{"formula": "zircon-type HfSiO4", "xc": "PBE", "shear modulus (Hill average) [GPa]": 103.6, "Young's modulus (Hill average) [GPa]": 267.3, "elastic constant C11 [GPa]": 395.3, "elastic constant C12 [GPa]": 60.48, "elastic constant C13 [GPa]": 143.3, "elastic constant C33 [GPa]": 458.4, "measured": "Young's modulus 297 GPa (powder, nanoindentation)"}
{"formula": "V3NbO8", "sg": "No. 10", "xc": "SevenNet-0 (machine-learned potential)", "shear modulus (Hill average) [GPa]": 57.54, "Young's modulus (Hill average) [GPa]": 154.8}
{"formula": "BaSr2Ti2SnO9", "sg": "P3m1", "xc": "MACE-MPA-0 (machine-learned potential)", "shear modulus (Hill average) [GPa]": 95.30, "Young's modulus (Hill average) [GPa]": 238.2, "highest zone-centre vibration of the computed cell [cm⁻¹]": 761.5, "Poisson's ratio (Hill average)": 0.250, "longitudinal speed of sound in a polycrystal [km/s]": 7.075, "transverse speed of sound in a polycrystal [km/s]": 4.085}
{"formula": "GeSSe", "sg": "No. 156", "xc": "PBE+D3(BJ)", "shear modulus (Hill average) [GPa]": 23.95, "Young's modulus (Hill average) [GPa]": 60.04, "elastic constant C11 [GPa]": 134.4, "elastic constant C12 [GPa]": 42.69, "elastic constant C13 [GPa]": 15.42, "elastic constant C33 [GPa]": 35.25}
{"formula": "SnGeSi6O16", "sg": "C2", "xc": "SevenNet-0 (machine-learned potential)", "shear modulus (Hill average) [GPa]": 28.41, "Young's modulus (Hill average) [GPa]": 51.47, "highest zone-centre vibration of the computed cell [cm⁻¹]": 1165, "energy of mixing from GeSi3O8 and SnSi3O8 in the C2 structure [meV/atom]": 0.531}
{"formula": "InSb", "xc": "PBEsol", "remark": "doubtful: the k-mesh, or the interpolation on it, may be too coarse", "shear modulus (Hill average) [GPa]": 13.10, "Young's modulus (Hill average) [GPa]": 35.64, "elastic constant C11 [GPa]": 56.34, "elastic constant C12 [GPa]": 35.76, "elastic constant C44 [GPa]": 15.39, "Poisson's ratio (Hill average)": 0.361, "measured": "shear modulus 22.1 GPa (isotropic average of measured elastic constants), Young's modulus 61.9 GPa (zincblende, isotropic polycrystal average), C11 67.2 GPa (single crystal, 298 K, adiabatic), C12 36.7 GPa (single crystal, 298 K, adiabatic), C44 30.2 GPa (cubic ZnS structure), Poisson's ratio 0.298 (isotropic average of measured elastic constants)"}
{"formula": "CoFe2Mn", "sg": "No. 99", "xc": "MACE-MPA-0 (machine-learned potential)", "shear modulus (Hill average) [GPa]": 84.45, "Young's modulus (Hill average) [GPa]": 214.9, "elastic constant C11 [GPa]": 233.5, "elastic constant C12 [GPa]": 118.2, "elastic constant C13 [GPa]": 129.8, "elastic constant C33 [GPa]": 197.8}
{"formula": "YKF4", "sg": "No. 166", "xc": "PBEsol", "shear modulus (Hill average) [GPa]": 29.18, "Young's modulus (Hill average) [GPa]": 74.02, "elastic constant C11 [GPa]": 108.0, "elastic constant C12 [GPa]": 47.20, "elastic constant C13 [GPa]": 27.89}
{"formula": "Ru9W2Ta", "sg": "No. 164", "xc": "PET-OMat-S (machine-learned potential)", "shear modulus (Hill average) [GPa]": 144.8, "Young's modulus (Hill average) [GPa]": 370.5, "elastic constant C11 [GPa]": 508.4, "elastic constant C12 [GPa]": 184.6, "elastic constant C13 [GPa]": 147.6, "elastic constant C33 [GPa]": 543.6}
{"formula": "InGaP2", "sg": "Cm", "xc": "r2SCAN", "shear modulus (Hill average) [GPa]": 43.91, "Young's modulus (Hill average) [GPa]": 110.6, "Poisson's ratio (Hill average)": 0.260, "Vickers hardness (empirical estimate) [GPa]": 6.630, "longitudinal speed of sound in a polycrystal [km/s]": 5.499, "transverse speed of sound in a polycrystal [km/s]": 3.132}
{"formula": "PbBi2La", "sg": "No. 123", "xc": "MACE-MPA-0 (machine-learned potential)", "shear modulus (Hill average) [GPa]": 7.91, "Young's modulus (Hill average) [GPa]": 22.53, "highest zone-centre vibration of the computed cell [cm⁻¹]": 88.09, "Poisson's ratio (Hill average)": 0.425, "longitudinal speed of sound in a polycrystal [km/s]": 2.455, "transverse speed of sound in a polycrystal [km/s]": 0.887}
{"formula": "Re4YLaSi2C2", "sg": "No. 38", "xc": "PET-OMat-S (machine-learned potential)", "shear modulus (Hill average) [GPa]": 68.35, "Young's modulus (Hill average) [GPa]": 183.9, "highest zone-centre vibration of the computed cell [cm⁻¹]": 814.8, "Poisson's ratio (Hill average)": 0.345, "longitudinal speed of sound in a polycrystal [km/s]": 5.166, "transverse speed of sound in a polycrystal [km/s]": 2.512}